compound; symmetry; case; functional; remark; result; expt.
Ga₂V₂O₇(110) surface; C2/m, No. 12; slab thickness = 14.6 Å; DFT (r2SCAN); -; electron affinity (EA) 4.61 eV; -
Mg₂AgAlTe₄; I4̄2m, No. 121; Zn replacing Al (ZnAl), sublattice concentration 1/5; PET-OMat-S (machine-learned potential); -; substitution energy E_sub 0.37 eV; -
ordered CuIn₀.₇₅Al₀.₂₅O₂; C2/m, No. 12; neutral In vacancy defect (VIn) (site 1 of 2), 32-atom supercell, referenced to the pure elements; MACE-MPA-0+D3(BJ) (machine-learned potential); -; E_f 4.74 eV; -
SrIr2GaSn; P4/nmm; neutral C interstitial, 30-atom cell, from the pure elements; hybrid DFT (HSE06); doubtful: it includes the strain energy of another functional's geometry; E_f 2.18 eV; -
NaCd₂InS₄(100) surface; I4̄2m, No. 121; slab thickness = 9.0 Å; HISS; -; VBM depth below vacuum 6.87 eV; -
A15 V₃Pd; -; -; DFT (LDA); -; density of states within about 0.4 eV of the Fermi energy 1.362 states/eV per atom; -
Ag₂MnSnS₄; I4̄, No. 82; Sb replacing Sn (SbSn), sublattice concentration 1/4; DFT (r2SCAN); -; "net spin magnetic moment per cell 0.998 μ_B; largest local magnetic moment (spin contribution) 4.317 μ_B"; -
Co2AgAl3; P4/mmm; (110) surface, 10.0 Å film; DFT-PBEsol; -; density of states within about 0.2 eV of the Fermi energy 0.530 states/eV per atom; -
Ba2Ge2AsP3; C2; -; DFT (r2SCAN); -; "harmonic average of the effective mass of holes over crystal directions 0.376 mₑ; shear modulus (VRH average) 23.82 GPa; Young's modulus E in the Hill approximation 61.57 GPa; BaGeP₂–BaGeAs₂ mixing energy (I4̄2d endmembers as reference) 1.822 meV atom⁻¹; νH 0.292; longitudinal sound velocity vl (polycrystalline) 4.205 km s⁻¹"; -
HfTiMoNi(110) surface; F4̄3m, No. 216; slab thickness = 4.4 Å; hybrid DFT (HSE06); doubtful: it includes the strain energy of another functional's geometry; surface energy per unit area 2.10 J/m2; -
CsScMnBr₆(112̄0) surface; P312, No. 149; slab thickness = 10.2 Å; DFT (r2SCAN); -; calculated band gap 2.59 eV; -
h-yttrium indium oxide; -; W replacing In (WIn), sublattice concentration 1/6; r2SCAN+D3(BJ)-ATM; -; "net spin magnetic moment per cell 1 μ_B; largest local magnetic moment (spin contribution) 0.450 μ_B"; -
HfZr₄PtS₁₂; C2/m, No. 12; -; r2SCAN+D3(BJ); -; "crystal density 4.681 g/cm^3; mean distance to the closest neighbouring atom 2.497 Å; a-axis length 13.30 Å; cell length b 10.83 Å; lattice constant c 6.263 Å; ∠(a, c) of the conventional cell 117.9 degrees"; -
Sr6AuN; C2/m; -; DFT (r2SCAN); -; "a-axis length 7.331 Å; cell length b 12.65 Å; lattice constant c 7.164 Å"; -
rubidium permanganate (RbMnO₄); Pnma, No. 62; -; hybrid DFT (HSE06); -; "a-axis length 9.610 Å; cell length b 5.905 Å; lattice constant c 7.756 Å; crystal density 3.085 g/cm^3; mean distance to the closest neighbouring atom 1.819 Å; min. internuclear distance 1.575 Å"; a = 9.541, b = 5.739, c = 7.636 Å (diffraction, on the paper's own axes), density = 3.235 g/cm³ (283.55 K)
MgZr₂In; I4/mmm, No. 139; -; DFT-PBEsol; -; bulk elastic modulus 88 GPa; -